[BEEF-vdW] hexagonal LaPdSn (space group P6̄m2): volume per atom = 26 Å³ per atom
[r2SCAN+D3(BJ)] hexagonal yttrium(III) oxide (space group P3̄m1): volume per atom = 13 Å³ per atom [experiment: Y2O3 (Ia-3): volume = 14.81 Å³/atom (diffraction)]
[rVV10] tetragonal TaNbAl (space group I4mm): volume per atom = 18 Å³ per atom
[MACE-MPA-0 (machine-learned potential)] AlGa3P4 (space group Amm2): volume per atom = 22 Å³ per atom